According to isotropic Eliashberg theory in r²SCAN, Dy2Ga3Rh (Cm, monoclinic) has an isotropic Eliashberg Tc (r2SCAN, SOC-corrected where applicable) of 2.1 K.
According to r²SCAN+rVV10, CsSe3SiTl (C2/m, monoclinic) has a formation energy per atom of -0.88 eV/atom.
At the DFT-r2SCAN level, the AlHf2Nb(221) surface (Cmcm, orthorhombic) shows a workfunction of 4.22 eV.
According to a photodiode's simulation (drift-diffusion, with HSE06's gap and AMSET on r²SCAN's bands), Be2C (Fm-3m, cubic) (remark: for evenly absorbed light, since the calculation absorbs none) has a photodetector bandwidth of 29.80 GHz and a saturation photocurrent per unit area of 5651.7 A/cm².
According to DFT-r2SCAN, Sc6FeSb2 (P-62m) has an average volume per atom of 22.2 A^3/atom. Experiment gives it a volume of 21.81 Å³/atom (diffraction).
At the Boltzmann equation in r²SCAN+rVV10 level, CrGeSe3 (R-3, rhombohedral) shows a fraction of the phonon thermal conductivity carried by interband tunneling at room temperature (r2SCAN BTE) of 1.00 % and a mean relative phonon linewidth at room temperature (dispersion-corrected r2SCAN) of 0.7 %.
At the DFT-r2SCAN level, CuInS4Si (I-4, tetragonal) shows a net magnetic moment μ of 0.00 Bohr magnetons per atom.
According to DFT-r2SCAN, CdGaNd (P-62m, hexagonal) has a ρ of 7.65 g/cm³, an E_compound − E_competing phases of 0 meV/atom and a D(EF) of 0.13 per eV per atom.
According to r²SCAN+U, O9V4Zn2 (C2/m, monoclinic) has a computed band gap Eg of 0.32 eV.
At the DFT-r2SCAN level, the BiMoO4(111) surface (Cmcm, orthorhombic) shows an E_surf of 0.82 J/m^2.
According to r²SCAN+rVV10, AsSeTm (P4/nmm, tetragonal) (remark: 4f levels left out) has a computed band gap Eg of 0.00 eV.
According to DFT-r2SCAN, Sc5Si6 (Cmmm) has a principal plasma energy ratio ħω_p,mid/ħω_p,max of 0.53, a fraction of incident solar radiation absorbed by a flat surface of 47 %, a luminous transmittance in daylight (10 nm film) of 25 %, a plasmonic quality factor −ε1/ε2 at 633 nm of 0.00, a reflectance R at λ = 633 nm of 53 % and a reflectance difference between polarizations at 633 nm of 4 points.